| Compound | Space group | System | experiment | Functional | Remark | Result |
|---|---|---|---|---|---|---|
| Au3Ag4In5 | Cm | - | - | DFT (PBEsol) | - | density of electronic states g(E) within roughly 0.4 eV on either side of the Fermi level 0.277 states/eV per atom |
| ThP2S6 | P42/m | V_P^0, 36-atom supercell, elemental reference states | - | HSE06 hybrid DFT | - | ΔEf 3.35 eV |
| ZnPt20Ag15 | Cm | - | - | r2SCAN+SOC | - | density of electronic states g(E) within roughly 0.4 eV on either side of the Fermi level 0.714 states/eV per atom |
| Sr6AsP3 | Cm | - | - | DFT (PBEsol) | - | ρ 3.827 g cm⁻³; mean nearest-neighbour distance 3.066 Å; length of lattice vector a 15.95 Å; b-axis length 5.119 Å; c-axis lattice parameter 8.866 Å; ∠(a, c) of the conventional cell 123.8 deg |
| GaAl4As2Sb3 | Cm | - | - | HISS+SOC | - | calculated direct gap Eg,dir 1.552 eV |
| Hf2ZnIn | - | (110) film, about 8 Å thick | - | HSE06 hybrid DFT | - | work function φ 3.95 eV |
| PdNiCu4 | P4/mmm | - | - | EAM (force field) | doubtful: it relaxed to a cell whose proportions differ from the given one's by over 8% | bulk modulus 132 GPa |
| MgHgSe2 | Pmn21 | I_Se (next to 1 Hg and 3 Mg), 1/16 substitution | - | DFT (PBEsol) | - | substitution energy E_sub 0.56 eV |
| In5As2Sb3 | C2/m | (100)-oriented surface, 11.9 Å thick | - | HSE06 hybrid DFT | - | work function φ 4.39 eV |
| EuBi2O4Br | P4/mmm | Eu_Bi^0, 32 atoms/cell | - | HSE06 hybrid DFT | - | density of electronic states g(E) within roughly 0.4 eV on either side of the Fermi level 0.000 states/eV per atom; net spin magnetic moment per cell 30 μB; highest spin magnetic moment among all atomic sites 5.982 μB |
| Mg4SeTe3 | R3m | (11-20) surface, 11.2 Å film | - | MS0 | - | ionisation energy 6.05 eV |
| Mo7Ag | C2/m | Li_Ag, 1/4 substitution | - | r2SCAN meta-GGA | - | substitution energy E_sub -0.57 eV |
| Nb2MoGa2 | P4/mbm | (100)-oriented surface, 13.5 Å thick | - | SevenNet-0 (machine-learned potential) | - | surface energy γ 2.26 J/m² |
| Co5CuAl6 | Cmmm | (010)-oriented surface, 18.2 Å thick | - | SevenNet-l3i5 (machine-learned potential) | - | surface energy γ 1.74 J/m² |
| TaO2 (tantalum dioxide) | P21/c | - | TaO2 (P42/mnm): band gap = 0.3 eV (film, spectroscopic ellipsometry) | vdW-DF2 | doubtful: the gap is so narrow that the bands may be crossed or inverted | calculated direct gap Eg,dir 0.525 eV |
| Bi5Se8 | F-43m | - | - | DFT-LDA | - | volume 32.0 Å^3/atom |
| Sc2AlN3 | C2/m | - | - | r2SCAN+D3(BJ) | doubtful: it includes the strain energy of another functional's geometry | heat of formation -1.93 eV atom⁻¹ |
| BaMgO2 | Pnma | (010) surface, 8.7 Å film | - | DFT (PBEsol) | - | ionisation energy 3.73 eV |
| Nb2WMo2S10 | Cm | 2D slab, 1L | - | r2SCAN+D3(BJ) | - | mean nearest-neighbour distance 2.414 Å; height difference Δz between the highest and lowest atoms 3.114 Å; length of lattice vector a 3.256 Å; b-axis length 28.18 Å |
| LaCu2Sb2 | Cmme | Pb substituting for Sb (5-fold site), 1 in 12 | - | OFR2 | - | density of electronic states g(E) within roughly 0.4 eV on either side of the Fermi level 0.273 states/eV per atom |
| Ti3SiO | Cmcm | (110)-oriented surface, 6.0 Å thick | - | HSE06 hybrid DFT | - | work function φ 3.50 eV |
| Ti2WCo3Ge3 | Amm2 | - | - | DFT (PBEsol) | - | length of lattice vector a 3.668 Å; b-axis length 10.46 Å; c-axis lattice parameter 6.182 Å; ρ 9.437 g cm⁻³; mean nearest-neighbour distance 2.419 Å; shortest interatomic contact 2.328 Å |
| FeF2 (iron(II) fluoride) | C2/m | (100)-oriented surface, 7.7 Å thick | - | HSE06 hybrid DFT | not the ground state | magnetic moment per atom 1.33 μB/atom |
| WMo3Se2Te6 | Cm | neutral Se vacancy (site 1 of 2), 24-atom cell | - | PBEsol+DMFT | - | max. long-lived d moment (PM state) 0.246 μB; max. instantaneous d moment 1.839 μB |